Calculated properties

Formula & Symmetry & Case & Method & Result & observed \\
\hline
LaNi2P2 (lanthanum nickel phosphide) & I4/mmm, #139 & (103)-oriented surface, no spin & r²SCAN & surface energy 0.86 J/m2 & - \\
ScZr2N2 (scandium zirconium nitride) & Immm, #71 & - & phonons alone in r²SCAN, at 300 K & mean free path of electrons at 300 K in r2SCAN, with any correction for spin-orbit coupling 3.8 nm; phonon-limited resistivity at 300 K in r2SCAN, with any correction for spin-orbit coupling 39.30 μΩ cm & - \\
Ag2ZnSnS4 & I-42m & - & strained cells' levels (r²SCAN, without spin-orbit coupling) & holes' deformation potential 2.9 eV & - \\
YZrTaN4 (yttrium zirconium tantalum nitride) & Pnma, #62 & - & PBEsol & theoretical band gap 1.57 eV & - \\
Lu5Y5Ni4Pt4Au2Sn2Bi4Sb4 & I-4 & temperature: 300 & Boltzmann equation in PET-MAD, on a structure that the potential relaxed and DFT didn't & share of the lattice thermal conductivity that is tunnelling between modes at 300 K by the Boltzmann equation in a learned potential 14.00 %; share of the heat-carrying phonons' scattering that is by four-phonon collisions at 300 K by the Boltzmann equation in a learned potential 2.0 %; free path beyond which half of the heat is carried at 300 K by the Boltzmann equation in a learned potential 81.1 nm; lattice thermal conductivity along a at 300 K by the Boltzmann equation in a learned potential 1.85 W/(m K); lattice thermal conductivity along b at 300 K by the Boltzmann equation in a learned potential 1.85 W/(m K); lattice thermal conductivity along c at 300 K by the Boltzmann equation in a learned potential 1.89 W/(m K) & - \\
BaCuO2 & Cmcm & - & r²SCAN+U with independent particles and r²SCAN+U's gap, where absorption reaches 1 per μm & photon energy at which absorption reaches 1 per μm 1.88 eV & - \\
SrAc2Si2O8 & R-3m & - & r²SCAN+rVV10 & volume 13.5 Å³/atom & - \\
SnSbSe & P3m1, #156 & - & r²SCAN+rVV10 & volume 28.8 Å³/atom & - \\
defect chalcopyrite zinc indium telluride & - & - & HSE06 & theoretical band gap 1.73 eV & band gap 1.4 eV (roughly, a direct gap, at an unstated temperature, by optical absorption) \\
TcRu intermetallic & Pmma, #51 & spin-orbit: if heavy & anisotropic Eliashberg theory in r²SCAN & superconducting temperature by anisotropic Eliashberg theory in r2SCAN, with any correction for spin-orbit coupling 5.9 K & - \\
Sc4AsTe3(201) surface & Cmmm, #65 & - & r²SCAN & work function 3.39 eV & - \\
KPtIr2O6 (potassium platinum iridium oxide) & Cmmm, #65 & - & PBEsol & density 9.98 g/cm³; energy above competing phases 16 meV/atom; states at Fermi level 0.38 per eV per atom & - \\
Ca3NdO4 & R-3m & - & r²SCAN & density 4.77 g/cm³; energy above competing phases 40 meV/atom; states at Fermi level 0.12 per eV per atom & - \\
MgThSe3 (magnesium thorium selenide) & Cmcm, #63 & (011)-oriented surface & r²SCAN & surface energy 0.58 J/m2 & - \\
C40 NbSi2 & P6222 & (11-20) surface & r²SCAN & surface energy 2.18 J/m2 & - \\
Hf2TiTaAl3 & P6mm & - & a learned potential, quasi-harmonic to first order, on a structure that the potential relaxed and DFT didn't & thermal expansion along c at 300 K by a learned potential 8.6 10⁻⁶/K & - \\
SrNdGaGeO6 & P-1, #2 & - & r²SCAN & density 6.92 g/cm³ & - \\
ordered In0.2Ga0.8N & I-4m2, #119 & temperature: 300 & HSE06 & lattice thermal conductivity in its best direction at 300 K by the Boltzmann equation in HSE06 111.49 W/(m K); mean lattice thermal conductivity with one isotope of each element at 300 K by the Boltzmann equation in HSE06 109.36 W/(m K); share of the heat-carrying phonons' scattering that is by four-phonon collisions at 300 K by the Boltzmann equation in HSE06 5.0 %; free path beyond which half of the heat is carried at 300 K by the Boltzmann equation in HSE06 164.9 nm; lattice thermal conductivity along a at 300 K by the Boltzmann equation in HSE06 111.49 W/(m K); lattice thermal conductivity along b at 300 K by the Boltzmann equation in HSE06 111.49 W/(m K) & In0.2Ga0.8N (alloy, P63mc): thermal conductivity 4.7 W/(m K) (film, doped, 125 nm, along c, 295 K, time-domain thermoreflectance) \\
Fe2BeAs2 (iron beryllium arsenide) & P2_1/m, #11 & - & r²SCAN & largest atomic moment 2.89 μB; magnetisation 0.00 T; size of the spin polarisation at Fermi level 0.00 %; lead of parallel spins over the best other order -131 meV per magnetic atom & - \\
Ag3In8Ga intermetallic & P422, #89 & - & PBEsol & bulk modulus 61 GPa & - \\
ordered Zr0.25Ti0.75 & P6/mmm, #191 & - & r²SCAN, from the Fermi surface & mean plasma frequency 2.08 eV & - \\
LaPt2Si2 & I4/mmm & - & r²SCAN & shear modulus 44 GPa; Young's modulus 119 GPa & - \\
ordered Ga1.25Al0.75Se3 & R3m, #160 & - & r²SCAN+rVV10 & volume 23.0 Å³/atom & - \\
NbMoN (niobium molybdenum nitride) & I4_1md, #109 & spin-orbit: if heavy & r²SCAN & logarithmic mean energy of the phonons that couple in r2SCAN, with any correction for spin-orbit coupling 24.3 meV; London penetration depth without defects in r2SCAN, with any correction for spin-orbit coupling 77 nm; coherence length without defects in r2SCAN, with any correction for spin-orbit coupling 260 nm; spread of the superconducting gap over the Fermi surface in r2SCAN, with any correction for spin-orbit coupling 123 %; product of λ and the phonons' mean square energy in r2SCAN, with any correction for spin-orbit coupling 497 meV² & - \\
Y4NiRh3BiTe3(11-20) surface & R3m, #160 & no spin & r²SCAN+rVV10 & surface energy 1.48 J/m2 & - \\
Ni3Ga3Al & R3m & - & r²SCAN & root-mean-square Fermi velocity 6.18 10⁵ m/s; plasma frequency along a 6.24 eV; plasma frequency along b 6.24 eV; plasma frequency along c 5.34 eV & - \\
Ni2ScIn2SnO8 & C2/m, #12 & - & r²SCAN & formation energy -1.88 eV/atom & - \\
Rb6MnInO6 (rubidium manganese indium oxide) & P2_1, #4 & - & r²SCANh & theoretical band gap 2.21 eV & - \\
Ga5As5H5IBr4 & Cm, #8 & - & r²SCAN+rVV10 & volume 22.9 Å³/atom & - \\
Si2O(BO3)2 & Cm, #8 & temperature: 300 & Boltzmann equation in r²SCAN & mean width of the phonons, as a share of their frequency, at 300 K by the Boltzmann equation in r2SCAN 19.85 % & - \\
Cd2Ni3O8 (cadmium nickel oxide) & C2/m, #12 & - & r²SCAN+U+rVV10 & theoretical least direct gap 1.01 eV & - \\
AgTe2 (silver telluride) & Pa-3, #205 & spin-orbit: if heavy & Eliashberg theory (on r²SCAN's linear response, with PBEsol's spin-orbit correction) & superconducting temperature by isotropic Eliashberg theory 3.0 K; superconducting temperature by anisotropic Eliashberg theory in r2SCAN, with any correction for spin-orbit coupling 3.1 K; electron-phonon coupling λ 0.81; logarithmic mean energy of the phonons that couple in r2SCAN, with any correction for spin-orbit coupling 6.9 meV; Sommerfeld coefficient γ in r2SCAN, with any correction for spin-orbit coupling 7.79 mJ/(mol K²); London penetration depth without defects in r2SCAN, with any correction for spin-orbit coupling 84 nm & - \\